DFT results

Formula & Space group & Case & Method & Remark & Result & experiment \\
\hline
tetragonal Al$_{3}$Sb$_{2}$P(100) slab & I-4m2, #119 & 8.5 Å film & DFT (PBE) & - & theoretical smallest direct gap 0.859 eV & - \\
rhombohedral ordered Sn$_{0.25}$Si$_{0.25}$Ge$_{0.5}$(11-20) slab & R3m, #160 & 6.2 Å film, hydrogen-capped & DFT (PBEsol) & - & surface energy relative to the bulk and H2 molecules 0.268 J/m² & - \\
rhombohedral ordered GaTe$_{0.5}$Se$_{0.5}$ & R3m, #160 & 2D sheet, 1 layer & PBE+D3(BJ) & - & mean distance to the nearest neighbour 2.513 Å; height between the outermost atoms 4.899 Å; lattice constant a 3.931 Å & - \\
L12 FePd$_{3}$(111) slab & - & 11.2 Å film & DFT (PBE) & doubtful & net moment 1.04 μB/atom & - \\
trigonal Mo$_{2}$S$_{2}$SeTe & P3m1, #156 & neutral vacant sulfur site ($\mathrm{Va_{S}}$) (site 2 of 2), 24-atom cell, from the pure elements & PBE+D3(BJ) & - & defect formation energy 3.63 eV & - \\
rhombohedral AgCo(11-20) slab & R-3m, #166 & 9.5 Å film & DFT (PBE) & - & net moment 0.88 μB/atom & - \\
hexagonal BiCu & P6$_{3}$/mmc, #194 & antimony incorporated on the bismuth sublattice ($\mathrm{Sb_{Bi}}$), 1 in 16 & DFT (PBEsol) & doubtful: the average over energy may be far from the value at the Fermi level itself, and can even change the other way & density of states within about 0.4 eV of the Fermi level 0.412 states/eV per atom & - \\
Fe7Co5NiPt & Amm2 & - & MACE-MPA-0 (machine-learned potential) & - & volume 12.1 Å³/atom & - \\
cubic NbBiK$_{2}$O$_{6}$ & Fm-3m, #225 & - & DFT (r2SCAN) & - & lattice constant a 8.159 Å; density 5.822 g/cm³; mean distance to the nearest neighbour 2.174 Å; mean distance from K to its 12 nearest neighbours 2.885 Å & - \\
cubic ordered PbSe$_{0.75}$S$_{0.25}$ & Pm-3m, #221 & - & PBE0 & - & theoretical widest gap near the Fermi level 1.119 eV; theoretical gap between filled and empty levels 1.119 eV & - \\
rhombohedral AgLi$_{4}$Cl$_{5}$ & R-3m, #166 & mercury incorporated on the lithium sublattice ($\mathrm{Hg_{Li}}$) (site 2 of 2), 1 in 12 & revPBE & doubtful & net spin moment of the cell 0.005 μB; largest spin moment on one atom 0.002 μB & - \\
Ge-I & - & - & MACE-MPA-0 (machine-learned potential) & - & volume 23.4 Å³/atom & volume 22.64 Å³/atom (298 K, diffraction) \\